Calculated properties

Cu1 Pd1 Zn4 (C2/m) | DFT-HSE06 | formation energy -0.30 eV/atom
C1 Ti6 Zn2 (P4/mmm) | PET-MAD-S 1.6 (machine-learned potential) | formation energy -0.35 eV/atom
Al1 Sc4 Zr1 (P4/mmm) | MACE-MPA-0 (machine-learned potential) | formation energy -0.14 eV/atom
C2 Ga1 Ge1 Mo4 (P-6m2) | DFT-HSE06 (remark: doubtful: it includes the strain energy of another functional's geometry) | formation energy -0.11 eV/atom
NbMoGe2 (Imm2) | DFT-r2SCAN | formation energy -0.10 eV/atom
Ni1 Si2 V2 (Immm) | optPBE-vdW | formation energy -0.42 eV/atom
Ge1 S2 (P41212) | r2SCAN+rVV10 | formation energy -0.42 eV/atom; vs observed: Ge1 S2 (P21/c): formation enthalpy -125 kJ/mol (at 298 K, by fluorine bomb calorimetry)
CaMg5P4 (P-3m1) | r2SCAN+SOC | formation energy -0.96 eV/atom
As2 Zn1 (I4122) | DFT-HSE06 (remark: doubtful: it includes the strain energy of another functional's geometry) | formation energy -0.17 eV/atom; vs observed: As2 Zn1 (P21/c): formation enthalpy -73.61 kJ/mol (emf of a molten-salt cell)
Mg3 S1 Te2 (Imm2) | DFT (LDA) | formation energy -1.04 eV/atom
Si1 Ti1 V1 (P4/nmm) | mBEEF (remark: doubtful: it includes the strain energy of another functional's geometry) | formation energy -0.34 eV/atom
Nb4 Rh1 (R-3m) | optB86b-vdW | formation energy -0.15 eV/atom
Ga1 Ir1 Sc1 Ti1 (P4mm) | DFT-r2SCAN | formation energy -0.77 eV/atom
Au1 I7 Pb1 Sn1 (P1) | LAK (remark: doubtful: it includes the strain energy of another functional's geometry) | formation energy -0.62 eV/atom
Cs1 Rb1 Sc2 Te4 (P-6m2) | PET-MAD-S 1.6 (machine-learned potential) | formation energy -1.51 eV/atom
Be1 Hg3 Te4 (I-42m) | DFT-r2SCAN | formation energy -0.25 eV/atom